DFT results

compound & symmetry & functional & result & measured \\
\hline
SrIr2Ge2 & I4/mmm & DFT-r2SCAN & D$_{calc}$ 10.77 g/cm3; energy relative to competing phases -108 meV per atom; energy of cohesion 5.48 eV/atom; electronic density of states at the Fermi level N(E$_F$) 0.23 per eV per atom & - \\
AgAlTe2 & I-42d & DFT-r2SCAN & shear modulus 18 GPa; tensile modulus 47 GPa & - \\
CuMnF$_4$ & P$\bar{1}$ & DFT-r2SCAN & D$_{calc}$ 4.45 g/cm3; energy relative to competing phases 23 meV per atom; energy of cohesion 4.13 eV/atom & - \\
LiAgC$_2$ & P$\bar{6}$m2 & DFT-r2SCAN & magnetization M 0.0 μ_B/atom & - \\
RbTlBr$_3$ & P2$_1$/m & r2SCAN+rVV10 & D$_{calc}$ 5.37 g/cm3; energy relative to competing phases 91 meV per atom; energy of cohesion 2.69 eV/atom & - \\
K$_2$LiAlH$_6$ & P6$_3$mc & DFT-r2SCAN & formation energy from the elements -0.4 eV/atom & - \\
Hf$_3$Ni$_2$Ru$_2$Si$_4$ & Imm2 & DFT-r2SCAN & magnetization M 0.0 μ_B/atom & - \\
La2Cd7In2Bi9 & Cm & DFT-r2SCAN & V/N 34 Å³/atom & - \\
Cs$_2$BaEuI$_6$ & P31c & DFT-PBE & largest site-resolved magnetic moment 6.91 μB; spontaneous magnetization 0.14 T; energy change from FM to the most stable non-FM ordering 0.0 meV per magnetic atom & - \\
CrAg$_6$Ge$_6$ & P$\bar{3}$m1 & DFT-PBE & theoretical E$_g$ 0.0 eV & - \\
BeFeF4 & Cmcm & r2SCAN+U & largest site-resolved magnetic moment 3.43 μB; spontaneous magnetization 0.00 T; energy change from FM to the most stable non-FM ordering -1 meV per magnetic atom & - \\
Sr7Mn2O11 & I4/mmm & DFT-r2SCAN & V/N 14 Å³/atom & - \\
Sc$_2$TcO$_5$ & C2/c & DFT-r2SCAN & magnetization M 0.0 μ_B/atom & - \\
2H-tungsten ditelluride & P6$_3$/mmc & DFT-HSE06 & theoretical E$_g$ 1.2 eV & WTe2 (1T', 6-layer polytype): band gap 0.06 eV (quantum spin Hall monolayer on bilayer graphene/6H-SiC, scanning tunneling spectroscopy) \\
NaLiSiF6 & P312 & DFT-HSE06 & theoretical E$_g$ 10.1 eV & - \\
ferric oxide (Fe$_2$O$_3$) & C2/m & DFT-HSE06 & magnetization M 0.0 μ_B/atom & Fe2O3 (maghemite (γ)): saturation moment per atom 0.486 μB (0 K) \\
Fe$_2$TiSb & Fm$\bar{3}$m & DFT-PBE & D$_{calc}$ 8.40 g/cm3; energy relative to competing phases 18 meV per atom; energy of cohesion 4.70 eV/atom; electronic density of states at the Fermi level N(E$_F$) 0.34 per eV per atom & - \\
Na$_5$TlO$_4$ & P2$_1$2$_1$2 & DFT-r2SCAN & V/N 15 Å³/atom & - \\
Cs2KLuF6 & Fm-3m & DFT-HSE06 & magnetization M 0.0 μ_B/atom & - \\
Na$_3$YI$_6$ & R$\bar{3}$ & DFT-PBE & V/N 41 Å³/atom & - \\
LiNbN$_2$ & Fdd2 & DFT-HSE06 & theoretical E$_g$ 1.1 eV & - \\
TlInBr$_2$ & R$\bar{3}$m & DD-RSH-CAM with spin-orbit coupling & theoretical E$_g$ 2.4 eV & - \\
pyrochlore Hg$_2$Ni$_2$SF$_6$ & - & DFT-r2SCAN & magnetization M 0.0 μ_B/atom & - \\
sodium nickel oxide (NaNiO$_2$) & Cc & r2SCAN+U & V/N 10 Å³/atom & NaNiO2 (C2/m): volume 9.98 Å³/atom (diffraction) \\